DFT results

triclinic InPO4·H2O (P-1) was studied in HSE, where its average volume per atom equals 10.5 Å³ per atom. As measured, InPO4·H2O (P-1) has a volume of 10.28 Å³/atom (diffraction).
tetragonal LiNiSbO4 (P4122) was studied in HSE, where its average volume per atom equals 11.1 Å³ per atom.
MgCd3S4 (Pmn21) was studied in HSE06+D3, where its average volume per atom equals 23.8 Å³ per atom.
Within HSE, Cd3Se2S (Cc) is found to have an average volume per atom of 27.7 Å³ per atom.
LaBiSe (P4/nmm) was studied in r2SCAN+rVV10, where its average volume per atom equals 29.3 Å³ per atom.
Cd2GaBi5 (Cm) was studied in GGA-PBEsol, where its average volume per atom equals 28.6 Å³ per atom.
1T-HfS2 (P-3m1) was studied in rev-vdW-DF2, where its average volume per atom equals 22.1 Å³ per atom.
Within r²SCAN, tetragonal Tb2MgGa2 (P4/mbm) is found to have an average volume per atom of 23.4 Å³ per atom.